Simulation summary

K₂SrTa₂O₇ in I4/mmm, tetragonal by r²SCAN → a 3.984 angstrom, c lattice constant 21.80 angstrom [observed: a = 3.986, c = 21.785 Å (powder X-ray diffraction)]
Zr₅Ti₂N₇ in I4/mmm, tetragonal, Ta atom occupying a Zr lattice site (Ta(Zr)) (site 2 of 3), x_Ta = 10% by r²SCAN → a 3.174 angstrom, c lattice constant 31.44 angstrom, ⟨d⟩ from the doped site to its 6 NNs 2.255 angstrom, per-atom volume change ΔV/V0 -1.055 %